[PBE+D3(BJ)] In₂TeSe in R3m: volume = 32 Å³/atom
[PET-OMAD-S (machine-learned potential)] InYSc₂N₄ (indium yttrium scandium nitride) in Pmm2: lowest optical phonon at the zone centre (negative if imaginary) = 82.36 cm⁻¹
[DFT (PBEsol)] Co-Ag-Cu compound Co₉Ag₂Cu in Pm: volume = 12 Å³/atom
[DFT (PBE)] rock-salt ScN in Fm-3m (remark: without LO-TO splitting): highest zone-center phonon = 282 cm-1 [expt.: ScN (Fm-3m): highest zone-centre phonon = 340.7 cm⁻¹ (film, spectroscopic ellipsometry)]
[DFT (PBE)] PtHg3Se3Te in P4/mmm (remark: doubtful: it includes the strain energy of another functional's geometry): formation energy = 0.0 eV/atom
[DFT-LDA] Ta₃VO₁₀ (tantalum vanadium oxide) in Pm, 9 GPa: lattice constant a = 6.294 Å, lattice constant b = 3.614 Å, lattice constant c = 7.418 Å, density = 7.485 g/cm³, mean distance to the nearest neighbour = 1.848 Å, shortest distance from Ta to its first shell of neighbours = 1.824 Å
[PBE+D3(BJ)] tin ditelluride in P3̄m1: density = 6.870 g/cm³, mean distance to the nearest neighbour = 3.028 Å, lattice constant a = 4.281 Å, lattice constant c = 5.693 Å, mean distance from the Te site to its 3 nearest neighbours = 3.028 Å
[DFT (PBE)] PbSi₃C₂Ge₂ in Pm, under uniaxial strain of +2% in the [001] direction, other dimensions fixed: mean distance to the nearest neighbour = 2.144 Å, shortest distance from Si to its first shell of neighbours = 1.851 Å, longest distance from Si to its first shell of neighbours = 3.210 Å
[DFT (PBE)] Co-Pt-Ni compound CoPtNi₂ in P2/m (remark: doubtful: it includes the strain energy of another functional's geometry): formation energy = 0.0 eV/atom
[PBE+D3(BJ)] ZrVS₄ (zirconium vanadium sulfide) in P3̄m1: formation energy = -1.2 eV/atom
[DFT (PBE)] Be12Zr in I4/mmm: calculated band gap = 0.0 eV
[DFT (PBEsol)] SnCd₂SiO₆ in R3, -3.6% (101̄0) biaxial strain: mean in-plane stress, positive in tension = -9.544 GPa
[DFT (PBE)] Ti-Mo-Fe compound Ti₂MoFe in P2/m, +1% [001] uniaxial strain: volume = 15 Å³/atom
[DFT (PBE)] Ba2RuPbO6 in P4/mmm, +2.4% uniaxial strain along [100]: magnetic moment = 0.3 μB/atom
[PET-MAD-S 1.6 (machine-learned potential)] Os-Ru-Al compound OsRuAl₄ in C2/m, +3.6% shear, axes [010] and [100]: energy relative to the unstrained cell = 8.851 meV/atom, shear stress = 5.804 GPa
[DFT-LDA] H₄ScNF₄ in I4/mcm: volume = 9 Å³/atom [expt.: H4ScNF4 (Pnma): volume = 10.73 Å³/atom (93 K, diffraction)]